Simulation summary

At the DFT (r2SCAN) level, tetragonal In2VNb5 (I4/mmm) (remark: without LO-TO splitting) shows a highest-frequency Γ mode without LO–TO splitting of 244 cm-1.
According to DFT (r2SCAN), tetragonal Al2BaSe4 (I422) (remark: without LO-TO splitting) has a highest-frequency Γ mode without LO–TO splitting of 429 cm-1.
At the MACE-MPA-0 (machine-learned potential) level, tetragonal Y2LaO4I (P4/mmm) (on the lattice of LaSb2O4I) (remark: without LO-TO splitting) shows a highest-frequency Γ mode without LO–TO splitting of 532 cm-1.
At the r²SCAN+D3(BJ) level, Y2In2Se5S (Cm) (-3% uniaxial strain along [001]) (remark: without LO-TO splitting) shows a highest-frequency Γ mode without LO–TO splitting of 293 cm-1.
At the MACE-MPA-0 (machine-learned potential) level, BaPdSnSi2 (I4mm) (+3% shear strain between [001] and [110]) (remark: without LO-TO splitting) shows a highest-frequency Γ mode without LO–TO splitting of 261 cm-1.
According to hybrid DFT (HSE06), monoclinic Sr2SiF8 (C2/m) (+1% uniaxial strain along [001]) (remark: without LO-TO splitting) has a highest-frequency Γ mode without LO–TO splitting of 812 cm-1.
At the DFT-PBEsol level, tetragonal Al2GaIn2N5 (I-4m2) (remark: without LO-TO splitting) shows a highest-frequency Γ mode without LO–TO splitting of 712 cm-1.
At the DFT-PBEsol level, HfZrSi2O8 (I-4) (-1.2% biaxial strain in the (001) plane) (remark: without LO-TO splitting) shows a highest-frequency Γ mode without LO–TO splitting of 897 cm-1. In experiments on unstrained HfZrSi2O8 (alloy, I41/amd), the highest zone-centre phonon is 1014 cm⁻¹ (Raman spectroscopy).
At the PET-MAD-S 1.6 (machine-learned potential) level, rhombohedral Al2La2Te (R-3m) (remark: without LO-TO splitting) shows a highest-frequency Γ mode without LO–TO splitting of 340 cm-1.
At the DFT-PBEsol level, rhombohedral TlSbF6 (R-3m) (+3% shear strain between [1-100] and [11-20]) (remark: without LO-TO splitting) shows a highest-frequency Γ mode without LO–TO splitting of 606 cm-1.
At the HISS level, FeP2 (I4/mcm) (remark: without LO-TO splitting) shows a highest-frequency Γ mode without LO–TO splitting of 458 cm-1.
At the DFT-PBEsol level, orthorhombic Mg4LaCa (Imm2) (on the lattice of CaLaIn4) (remark: without LO-TO splitting) shows a highest-frequency Γ mode without LO–TO splitting of 286 cm-1.
At the SG4 level, Zr2InZn (P4/mmm) (remark: without LO-TO splitting) shows a highest-frequency Γ mode without LO–TO splitting of 203 cm-1.
According to hybrid DFT (HSE06), rhombohedral Al3In2P4Sb (R3m) (+1% biaxial strain in the (11-20) plane) (remark: without LO-TO splitting) has a highest-frequency Γ mode without LO–TO splitting of 444 cm-1.
At the DFT (r2SCAN) level, cubic Ga2La6NO (Fm-3m) (remark: without LO-TO splitting) shows a highest-frequency Γ mode without LO–TO splitting of 370 cm-1.
At the PET-OMat-S+D3(BJ) (machine-learned potential) level, tetragonal WMoGa2O8F2 (P-4m2) (remark: without LO-TO splitting) shows a highest-frequency Γ mode without LO–TO splitting of 963 cm-1.
At the vdW-DF3-opt2 level, cubic CaBa2H6 (Fm-3m) (remark: without LO-TO splitting) shows a highest-frequency Γ mode without LO–TO splitting of 1194 cm-1.
According to DFT-PBEsol, hexagonal Ba2Zn2SiIn (P-6m2) (remark: without LO-TO splitting) has a highest-frequency Γ mode without LO–TO splitting of 237 cm-1.
At the DFT-PBEsol level, orthorhombic AgIrRu2 (Pmmm) (remark: without LO-TO splitting) shows a highest-frequency Γ mode without LO–TO splitting of 216 cm-1.
According to PET-OMAD-S (machine-learned potential), rhombohedral Al2CaSb2 (R-3m) (remark: without LO-TO splitting) has a highest-frequency Γ mode without LO–TO splitting of 394 cm-1.
At the CHGNet 0.3.0 (machine-learned potential) level, MnAuF6 (R-3) (remark: without LO-TO splitting) shows a highest-frequency Γ mode without LO–TO splitting of 367 cm-1.
According to PET-OMat-S+D3(BJ) (machine-learned potential), rhombohedral AlAuSe2 (R-3m) (remark: without LO-TO splitting) has a highest-frequency Γ mode without LO–TO splitting of 376 cm-1.
According to PET-MAD-S 1.6+D3(BJ) (machine-learned potential), Cd4ZnSTe4 (R3m) (remark: without LO-TO splitting) has a highest-frequency Γ mode without LO–TO splitting of 274 cm-1.
According to MACE-MPA-0 (machine-learned potential), Hf2V3Co (R-3m) (remark: without LO-TO splitting) has a highest-frequency Γ mode without LO–TO splitting of 183 cm-1.
According to r²SCAN+rVV10, TlCuSe (P4/nmm) (remark: without LO-TO splitting) has a highest-frequency Γ mode without LO–TO splitting of 169 cm-1.
According to rVV10, orthorhombic PH2F3 (Cmcm) (remark: without LO-TO splitting) has a highest-frequency Γ mode without LO–TO splitting of 2566 cm-1.
According to DFT (r2SCAN), tetragonal Ga3La2Ca (P4/mmm) (+2.4% uniaxial strain along [001], other dimensions held) (remark: without LO-TO splitting) has a highest-frequency Γ mode without LO–TO splitting of 172 cm-1.
According to SevenNet-0 (machine-learned potential), tetragonal ScK2H5 (P4/mmm) (remark: without LO-TO splitting) has a highest-frequency Γ mode without LO–TO splitting of 1509 cm-1.
At the SevenNet-0 (machine-learned potential) level, CsTlSiCl5Br (Imm2) (on the lattice of CsTlGeCl5Br) (remark: without LO-TO splitting) shows a highest-frequency Γ mode without LO–TO splitting of 464 cm-1.
According to r²SCAN+D3(BJ), monoclinic C2CuN2S2 (P2_1/c) (remark: without LO-TO splitting) has a highest-frequency Γ mode without LO–TO splitting of 2174 cm-1.
According to DFT-PBEsol, cubic diamond (C) (-1.2% biaxial strain in the (110) plane) (remark: without LO-TO splitting) has a highest-frequency Γ mode without LO–TO splitting of 1355 cm-1. As measured, unstrained C (diamond, Fd-3m) has a highest zone-centre phonon of 1332 cm⁻¹ (single crystal, T2g, Raman).
At the PET-OMAD-S (machine-learned potential) level, tetragonal HgRb2GeSe4 (I-42m) (remark: without LO-TO splitting) shows a highest-frequency Γ mode without LO–TO splitting of 259 cm-1.